Simulation summary

crystal	space group	case	functional	result	measured
Hf5Al2C3	R-3m	-	PET-MAD-S 1.6 (machine-learned potential)	elastic constant C44 121.9 GPa	-
In₂Ga₂P₃As	#38	-	r2SCAN meta-GGA	electron band mass 0.09 m_e	-
AuLiGa	F-43m	(110) surface, 14.9 Å film	RPBE+D3	work function Φ 3.16 eV	-
CaZn2Sb2	P-3m1	Sr substituting for Ca, 1 in 6	r2SCAN meta-GGA	DOS within ~0.4 eV of E_F 0.035 states/eV per atom	-
1T-TaS₂	#164	-	PBE+D3(BJ)	cell volume per atom 18.5 Å3/atom	TaS2 (Fmm2): volume = 35.06 Å³/atom (diffraction)
YAl₂Sc₄N₇	#12	-	DFT (PBE)	cell volume per atom 11.2 Å3/atom	-
rocksalt LiCl(110) surface	#225	9.0 Å thick film	r2SCAN meta-GGA	calculated electronic band gap 5.74 eV	bulk LiCl (NaCl structure, Fm-3m): band gap = 9.4 eV
TaNbAsP	#44	-	DFT (PBE)	cell volume per atom 16.8 Å3/atom	-
α-Sn	Fd-3m	(311) surface, 11.8 Å film, hydrogen-capped	DFT (PBEsol)	E_vac − E_VBM 4.69 eV	-
MoGeSi	#107	-	DFT (PBE)	cell volume per atom 14.5 Å3/atom	-
Pt₃Ni₅Si₈	#6	neutral interstitial Si, 32 atoms per supercell	DFT (PBE)	DOS within ~0.4 eV of E_F 0.302 states/eV per atom	-
SnNb₂S₆	#12	-	PBE+D3(BJ)	DOS within ~0.2 eV of E_F 0.230 states/eV per atom	-